{"compound": "rhombohedral ordered In0.75Ga0.25Se", "space_group": "R3m, No. 160", "system": "-1.6% [11-20] uniaxial strain", "method": "rVV10", "remark": "without LO-TO splitting", "highest-frequency Γ mode without LO–TO splitting [cm⁻¹]": 243}
{"compound": "orthorhombic Pd6CuAu2Zn3", "space_group": "Cmmm, No. 65", "system": "P = 10 GPa", "method": "PBEsol", "remark": "without LO-TO splitting", "highest-frequency Γ mode without LO–TO splitting [cm⁻¹]": 252}
{"compound": "tetragonal ordered Cs0.5K0.5MgSb0.25As0.75", "space_group": "I4mm, No. 107", "method": "HSE06", "remark": "without LO-TO splitting", "highest-frequency Γ mode without LO–TO splitting [cm⁻¹]": 311}
{"compound": "orthorhombic In4NP3", "space_group": "Amm2, No. 38", "method": "r²SCAN", "remark": "without LO-TO splitting", "highest-frequency Γ mode without LO–TO splitting [cm⁻¹]": 451}
{"compound": "cubic TiRu3", "space_group": "Pm-3m, No. 221", "method": "r²SCAN", "remark": "without LO-TO splitting", "highest-frequency Γ mode without LO–TO splitting [cm⁻¹]": 232}
{"compound": "tetragonal ordered Sn0.75Ge0.25O2", "space_group": "P-4m2, No. 115", "system": "P = 5 GPa", "method": "PBEsol", "remark": "without LO-TO splitting", "highest-frequency Γ mode without LO–TO splitting [cm⁻¹]": 797}
{"compound": "rhombohedral Lu2SiS", "space_group": "R-3m, No. 166", "method": "HSE06", "remark": "without LO-TO splitting", "highest-frequency Γ mode without LO–TO splitting [cm⁻¹]": 341}
{"compound": "tetragonal V4RhAu3", "space_group": "I4/mmm, No. 139", "system": "lattice parameters set to Ta4RhAu3 values", "method": "r²SCAN", "remark": "doubtful: the cells may be in different spin or electronic states, so their differences needn't come from the stated change; without LO-TO splitting", "highest-frequency Γ mode without LO–TO splitting [cm⁻¹]": 214}
{"compound": "monoclinic CaSnAs2O8", "space_group": "C2/m, No. 12", "system": "lattice parameters set to CaSnP2O8 values", "method": "MACE-MPA-0 (machine-learned potential)", "remark": "without LO-TO splitting", "highest-frequency Γ mode without LO–TO splitting [cm⁻¹]": 920}
{"compound": "rhombohedral LaCoH6", "space_group": "R-3m, No. 166", "method": "r²SCAN", "remark": "without LO-TO splitting", "highest-frequency Γ mode without LO–TO splitting [cm⁻¹]": 1976}
{"compound": "C49 hafnium disilicide", "method": "r²SCAN", "remark": "without LO-TO splitting", "highest-frequency Γ mode without LO–TO splitting [cm⁻¹]": 456}
{"compound": "cubic BaPt4Cd", "space_group": "F-43m, No. 216", "system": "(001) biaxial strain, ε∥ = +2%, ε⊥ = 0", "method": "PET-MAD-S 1.6 (machine-learned potential)", "remark": "without LO-TO splitting", "highest-frequency Γ mode without LO–TO splitting [cm⁻¹]": 174}
{"compound": "C15 LaIr2", "method": "SevenNet-0 (machine-learned potential)", "remark": "without LO-TO splitting", "highest-frequency Γ mode without LO–TO splitting [cm⁻¹]": 127}
{"compound": "tetragonal cadmium diarsenide", "space_group": "I4_122, No. 98", "system": "uniaxial ε_[001] = +1.6%, ε⊥ = 0", "method": "HSE06", "remark": "without LO-TO splitting", "highest-frequency Γ mode without LO–TO splitting [cm⁻¹]": 262}
{"compound": "monoclinic CuNiGe3O8", "space_group": "Cm, No. 8", "system": "-2.25% biaxial strain parallel to (100)", "method": "r²SCAN", "remark": "without LO-TO splitting", "highest-frequency Γ mode without LO–TO splitting [cm⁻¹]": 767}
{"compound": "hexagonal NbIr3", "space_group": "P6_3/mmc, No. 194", "method": "HSE06", "remark": "without LO-TO splitting", "highest-frequency Γ mode without LO–TO splitting [cm⁻¹]": 221}
{"compound": "orthorhombic silicon carbide", "space_group": "Cmmm, No. 65", "system": "P = 6 GPa", "method": "LDA", "remark": "doubtful: the k-mesh, or the interpolation on it, may be too coarse; without LO-TO splitting", "highest-frequency Γ mode without LO–TO splitting [cm⁻¹]": 1473, "experiment": "SiC (3-layer polytype, F-43m) at ambient pressure: highest zone-centre phonon = 795 cm⁻¹ (Raman)"}
{"compound": "tetragonal silicon tetrachloride", "space_group": "I-42m, No. 121", "system": "lattice parameters set to SiBr4 values", "method": "rev-vdW-DF2", "remark": "without LO-TO splitting", "highest-frequency Γ mode without LO–TO splitting [cm⁻¹]": 574}
{"compound": "orthorhombic V4CrMo3", "space_group": "Fmmm, No. 69", "method": "r²SCAN", "remark": "without LO-TO splitting", "highest-frequency Γ mode without LO–TO splitting [cm⁻¹]": 309}
{"compound": "trigonal Pb3S2Te", "space_group": "P-3m1, No. 164", "method": "r²SCAN", "remark": "without LO-TO splitting", "highest-frequency Γ mode without LO–TO splitting [cm⁻¹]": 222}
{"compound": "rock-salt tin arsenide", "system": "P = 4 GPa", "method": "PBEsol", "remark": "without LO-TO splitting", "highest-frequency Γ mode without LO–TO splitting [cm⁻¹]": 118}
{"compound": "tetragonal TaPt", "space_group": "P4/mmm, No. 123", "method": "PET-OMAD-S (machine-learned potential)", "remark": "without LO-TO splitting", "highest-frequency Γ mode without LO–TO splitting [cm⁻¹]": 160}
{"compound": "ScRhPt2", "space_group": "P4/mmm", "system": "+1% uniaxial strain along [100]", "method": "r²SCAN", "remark": "without LO-TO splitting", "highest-frequency Γ mode without LO–TO splitting [cm⁻¹]": 239}
{"compound": "tetragonal CaAgMgSi2", "space_group": "I-4m2, No. 119", "system": "lattice parameters set to CaAgZnSi2 values", "method": "PBEsol", "remark": "without LO-TO splitting", "highest-frequency Γ mode without LO–TO splitting [cm⁻¹]": 527}